Compound	Space group	System	expt.	Functional	Remark	Result
ScAu5	P-62m	-	-	HSE06	-	formation energy -0.4 eV per atom
Pd2AuAl	P4/mmm	-	-	r2SCAN	-	elastic constant C13 150.4 GPa; elastic constant C33 198.0 GPa; elastic constant C44 73.16 GPa; Poisson's ratio (Hill average) 0.366; longitudinal speed of sound in a polycrystal 4.404 km/s; transverse speed of sound in a polycrystal 2.022 km/s
LaCuZn2Ge	Fmm2	-	-	HSE12s	-	density of states within about 0.4 eV of the Fermi level 0.338 states/eV per atom
Ba2NiPt2	P-3m1	-	-	LAK	-	density of states within about 0.4 eV of the Fermi level 0.770 states/eV per atom
Ni5In	C2/m	-	-	mBEEF	doubtful: it includes the strain energy of another functional's geometry	formation energy 0.0 eV per atom
T′-La2CuO4	I4/mmm	+1% biaxial strain in the (110) plane	-	PBEsol	-	density of states within about 0.2 eV of the Fermi level 0.126 states/eV per atom; energy relative to the unstrained cell 2.444 meV/atom; mean in-plane stress, positive in tension 2.760 GPa
LuAlO3	Pmc21	-	-	PBEsol	-	volume 11 Å³ per atom
CuPt-ordered In2SbAs	R3m	-	InAs0.50Sb0.50 (alloy, zinc blende, F-43m): band gap 0.11 eV (film, 5 K, magneto-infrared transmission)	HSE06	-	computed band gap 0.0 eV
CaMg2Au2	I4/mmm	-	-	MS0	-	density of states within about 0.2 eV of the Fermi level 0.406 states/eV per atom
HgZnSeTe	Cc	-	-	Stillinger-Weber (force field)	-	shear modulus (Hill average) 21.45 GPa; Young's modulus (Hill average) 57.06 GPa; Poisson's ratio (Hill average) 0.330; longitudinal speed of sound in a polycrystal 3.477 km/s; transverse speed of sound in a polycrystal 1.751 km/s; elastic Debye temperature 192.4 K
GaGe2Bi	I-42d	at the lattice parameters of GaGe2Sb	-	LDA	-	density of states within about 0.2 eV of the Fermi level 0.098 states/eV per atom
SiGe	P3m1	+3% biaxial strain in the (0001) plane	Si0.5Ge0.5 (diamond-type random alloy, Fd-3m): highest zone-centre phonon 490 cm⁻¹ (film, 300 K, Raman scattering)	r2SCAN	without LO-TO splitting	highest zone-center phonon 406 cm⁻¹
Sr4Au4As3P	Imm2	-	-	PBE0	-	computed band gap 1.3 eV
ScAlRu2	Fm-3m	-	-	r2SCAN	-	bulk modulus 181 GPa
CaCdO2	R-3m	-	-	r2SCAN	-	electron effective mass 0.31 electron masses
SrCoSi6	P4/mmm	-	-	r²SCAN+rVV10	-	density of states within about 0.2 eV of the Fermi level 0.247 states/eV per atom
MgAgAs-type TiPtGe	-	(001) plane strained biaxially by +1.6%, remaining dimensions unchanged	-	HSE06	-	computed band gap 1.5 eV
Ga2AlBSb4	I-42m	-	-	PBEsol	-	bulk modulus 62 GPa
CaCdGa3	I-4m2	-	-	PBEsol	-	formation energy -0.4 eV per atom
Na2TiTeO6	R3	-	-	HSE06	-	computed band gap 4.4 eV
CsRbLi2S2	P4mm	-	-	PBEsol	-	bulk modulus 24 GPa
Ni7Zn	Fm-3m	-	-	MACE-MPA-0 (machine-learned potential)	without LO-TO splitting	highest zone-center phonon 283 cm⁻¹
CoNiAgIr	Pmm2	-	-	LDA	-	density of states within about 0.2 eV of the Fermi level 1.468 states/eV per atom; mean Fermi velocity 1.940 10⁵ m/s; spin polarisation near the Fermi level -39.28 %; largest spin moment on one atom 1.567 μB
Al2NP	R3m	-	-	LDA	-	formation energy -0.8 eV per atom